{"compound": "trigonal Si₂CGe", "space_group": "#156", "system": "(112̄0)-oriented surface, 3.4 Å film", "method": "GGA-PBE", "ionization potential [eV]": 4.7}
{"compound": "Na2BrF", "space_group": "P4/mmm", "system": "(110) surface, 5.6 Å film", "method": "GGA-PBE", "ionization potential [eV]": 6.9}
{"compound": "tetragonal InGa₂Al₂As₅", "space_group": "#119", "system": "(100)-oriented surface, 4.1 Å film", "method": "GGA-PBEsol", "ionization potential [eV]": 5.2}
{"compound": "wurtzite AlN", "space_group": "P63mc", "system": "(10-10) surface, 16.2 Å film", "method": "GGA-PBEsol", "ionization potential [eV]": 5.7, "experimental value": "AlN (P63mc): ionisation energy = 9.5 eV (air-exposed epitaxial film, unchanged after sputter and anneal, synchrotron ARUPS)"}
{"compound": "orthorhombic InAlN₂", "space_group": "#33", "system": "(010)-oriented surface, 10.0 Å film", "method": "GGA-PBE", "ionization potential [eV]": 5.5}
{"compound": "WS₂", "system": "neutral vacant W site (VW) in a sheet, under +1.2% of biaxial strain in its plane, 36-atom cell", "method": "GGA-PBEsol", "ionization potential [eV]": 5.6}
{"compound": "hexagonal H₂CdO₂", "system": "two-dimensional crystal, 1 layer", "method": "HSE06@PBE", "ionization potential [eV]": 5.8}
{"compound": "monoclinic RbBiO₂", "space_group": "#15", "system": "(001)-oriented surface, 10.1 Å film", "method": "HSE", "ionization potential [eV]": 5.0}
{"compound": "orthorhombic Ag₂GeO₃", "space_group": "#59", "system": "(100)-oriented surface, 9.1 Å film", "method": "r²SCAN", "ionization potential [eV]": 5.5}
{"compound": "tetragonal KNaH₂", "space_group": "#123", "system": "(110)-oriented surface, 10.3 Å film", "method": "optB88-vdW", "ionization potential [eV]": 3.9}
{"compound": "SiSn", "space_group": "Imm2", "system": "(010) surface, 3.7 Å film, hydrogen-capped", "method": "GGA-PBE", "ionization potential [eV]": 5.0}
{"compound": "SnS2", "space_group": "Fd-3m", "system": "(001) surface, 7.8 Å film", "method": "HSE06@PBE", "ionization potential [eV]": 6.6, "experimental value": "SnS2 (2H polytype, hexagonal layered, P-3m1): ionisation energy = 6.44 eV (single crystal, (001) face, 300 K, XPS valence band and secondary electron cut-off)"}
{"compound": "InBP2", "space_group": "R3m", "system": "(11-20) surface, 3.6 Å film", "method": "GGA-PBEsol", "ionization potential [eV]": 5.4}
{"compound": "Na2ZnGeO4", "space_group": "C2/m", "system": "(010) surface, 6.1 Å film", "method": "HSE06@PBE", "ionization potential [eV]": 6.7}
{"compound": "Ta2Se5", "space_group": "Pmmn", "system": "sheet, 1 layer", "method": "r2SCAN+rVV10", "ionization potential [eV]": 6.4}
{"compound": "orthorhombic Cd₃S₂Se", "space_group": "#44", "system": "(100)-oriented surface, 8.4 Å film", "method": "SCAN", "ionization potential [eV]": 6.2}
{"compound": "HfZr₂S₆", "system": "two-dimensional crystal", "method": "GGA-PBEsol", "ionization potential [eV]": 6.3}
{"compound": "CsScF4", "space_group": "I-4m2", "system": "(100) surface, 4.1 Å film", "method": "GGA-PBEsol", "ionization potential [eV]": 7.8}
{"compound": "tetragonal MgZnF₄", "space_group": "#113", "system": "(100)-oriented surface, 4.7 Å film", "method": "GGA-PBE", "ionization potential [eV]": 8.8}
{"compound": "trigonal Cd₂ZnS₂Se", "space_group": "#156", "system": "(112̄0)-oriented surface, 6.2 Å film", "method": "DFT-LDA", "ionization potential [eV]": 6.0}
{"compound": "AlP", "system": "(110) slab, about 8 Å thick", "method": "GGA-PBE", "ionization potential [eV]": 5.8}
{"compound": "MgZnSSe", "space_group": "P3m1", "system": "(11-20) surface, 4.0 Å film", "method": "PBE0@PBE", "ionization potential [eV]": 7.5}
{"compound": "trigonal HfSSe", "space_group": "#156", "system": "two-dimensional crystal, 4 layers", "method": "rVV10", "ionization potential [eV]": 5.8}
{"compound": "Mg₂Ge₃O₈", "system": "(100) slab, about 10 Å thick (on the ordered crystal's own axes), with Zn for the outermost Mg", "method": "PBE+D3(BJ)", "ionization potential [eV]": 6.8}
{"compound": "high-temperature clinoenstatite (MgSiO₃)", "system": "(001)-oriented surface, 9.8 Å film", "method": "GGA-PBEsol", "ionization potential [eV]": 6.2}
{"compound": "trigonal Ga₂AlPAs₂", "space_group": "#156", "system": "(112̄0)-oriented surface, 6.0 Å film", "method": "GGA-PBE", "ionization potential [eV]": 5.3}
{"compound": "CuTe2Br", "space_group": "P21/c", "system": "(010) surface, 12.0 Å film", "method": "BLYP+D3(BJ)", "ionization potential [eV]": 5.2}
{"compound": "Sn2GeSe6", "space_group": "P-31m", "system": "sheet, 1 layer", "method": "r2SCAN+D3(BJ)", "ionization potential [eV]": 6.2}
{"compound": "Sc2SeTe2", "space_group": "R-3m", "system": "sheet, 2 layers", "method": "rev-vdW-DF2", "ionization potential [eV]": 5.4}
{"compound": "MgCdTe2", "space_group": "P3m1", "system": "(11-20) surface, 4.5 Å film", "method": "GGA-PBE", "ionization potential [eV]": 5.7}
{"compound": "monoclinic W₂Mo₂S₇Se", "space_group": "#6", "system": "two-dimensional crystal, 2 layers", "method": "PBE+D3(BJ)", "remark": "doubtful", "ionization potential [eV]": 5.0}
{"compound": "alpha-cristobalite-like CO2", "space_group": "P41212", "system": "(001) surface, 7.0 Å film", "method": "HSE", "ionization potential [eV]": 10.5}